r2SCAN+U+rVV10 run on KCoAsO₄ in R-3, No. 148 finished: atomic volume = 15 A^3/atom
DFT-r2SCAN run on BaMo₂As₂ in I4/mmm, No. 139 finished: atomic volume = 22 A^3/atom
r2SCAN0 run on Cs3Sr2Cl7 in I4/mmm finished: atomic volume = 38 A^3/atom
DFT-r2SCAN run on LiN in Amm2, no spin finished: atomic volume = 9 A^3/atom
DFT-HSE06 run on RbCu2As in I41/amd finished: atomic volume = 28 A^3/atom
r2SCAN+rVV10 run on La₃SbO₃ in C2/m, No. 12 finished: atomic volume = 22 A^3/atom [experiment: volume 22.02 Å³/atom (293 K, diffraction)]
r2SCAN+rVV10 run on ZnCN₂ in P3₁21, No. 152 finished: atomic volume = 14 A^3/atom [experiment: ZnCN2 (I-42d): volume 13.16 Å³/atom (293 K, diffraction)]
r2SCAN+rVV10 run on Rb₂RuTaO₆ in Imma, No. 74 finished: atomic volume = 15 A^3/atom
DFT-PBE run on AgBiOS in P4/nmm, No. 129 finished: atomic volume = 18 A^3/atom
r2SCAN+rVV10 run on ThZrSb in P4/nmm finished: atomic volume = 27 A^3/atom
DFT-PBE run on Ta₂OsB₂ in Cmmm, No. 65 finished: atomic volume = 12 A^3/atom
rev-vdW-DF2 run on SnO in R3c finished: atomic volume = 21 A^3/atom [experiment: SnO (P4/nmm): volume 17.46 Å³/atom (diffraction)]
DFT-PBE run on SrCrAs₂ in P2₁/m, No. 11 finished: atomic volume = 22 A^3/atom
DFT-PBE run on CrMo₃F₁₂ in R-3, No. 148 finished: atomic volume = 15 A^3/atom
DFT-r2SCAN run on Ca₂LaAu in Pmn2₁, No. 31 finished: atomic volume = 33 A^3/atom
DFT-r2SCAN run on ZnFe₂TcO₆ in R32, No. 155 finished: atomic volume = 10 A^3/atom
DFT-r2SCAN run on TiBeB₂ in Cmcm, No. 63 finished: atomic volume = 8 A^3/atom
DFT-PBE run on Ag₂Se₇S₈ in C2, No. 5 finished: atomic volume = 27 A^3/atom
HSEsol run on KPt₂S₃ in R-3m, No. 166 finished: atomic volume = 23 A^3/atom [experiment: volume 22.63 Å³/atom (diffraction)]
r2SCAN+U+rVV10 run on FeOsCl8 in Immm finished: atomic volume = 24 A^3/atom
DFT-r2SCAN run on LiAuSe2 in C2/m finished: atomic volume = 22 A^3/atom
DFT-r2SCAN run on Gd2AuON in P3m1 finished: atomic volume = 19 A^3/atom
DFT-r2SCAN run on NaMoN₂ in P6₃/mmc, No. 194 finished: atomic volume = 11 A^3/atom
DFT-r2SCAN run on Tb6OsIr in Pmc21 finished: atomic volume = 27 A^3/atom